Computed values

rhombohedral LaYAl2O6 (lanthanum yttrium aluminum oxide) in R32, No. 155
functional: RPBE
calculated lowest direct bandgap: 4.641 eV

scheelite SrWO4 in I41/a, +1.2% uniaxial strain along [001]
functional: optB88-vdW
calculated lowest direct bandgap: 4.432 eV

SnO2 (tin oxide), isolated sheet, lattice parameters set to PtO2 values
functional: DFT-r2SCAN
calculated lowest direct bandgap: 4.351 eV

GaSe, sheet
functional: rev-vdW-DF2
calculated lowest direct bandgap: 1.963 eV

tetragonal Br3Cl3Cs2Sn2 in P4mm, No. 99, uniaxial [100] strain of +1.6%
functional: HSE06@PBE
calculated lowest direct bandgap: 1.105 eV
experiment: unstrained CsSnCl1.5Br1.5 (alloy, Pm-3m): band gap = 2.26 eV (diffuse reflectance)

tetragonal O4Pb2S2TiZr in I4mm, No. 107
functional: DFT-HSE06
calculated lowest direct bandgap: 2.663 eV

monoclinic GeO6SiW in P2, No. 3, under biaxial strain of +1.6% in the (010) plane
functional: r2SCAN+rVV10
calculated lowest direct bandgap: 3.031 eV

ScGe2SbTe5 in P3m1
functional: HSEsol
calculated lowest direct bandgap: 0.694 eV

monoclinic As3Ga3InSb in Cm, No. 8
functional: DFT-HSE06
calculated lowest direct bandgap: 0.739 eV

α-Ga2O3, under biaxial strain of -2% in the (0001) plane
functional: DFT (LDA)
calculated lowest direct bandgap: 3.153 eV
experiment: unstrained Ga2O3 (corundum, R-3c): smallest direct gap = 5.32 eV

trigonal GeSc4Te7 in P-3m1, No. 164
functional: DFT-HSE06
calculated lowest direct bandgap: 1.613 eV

orthorhombic PbCaO2 (lead calcium oxide) in Pmma, No. 51
functional: DFT-r2SCAN
calculated lowest direct bandgap: 1.901 eV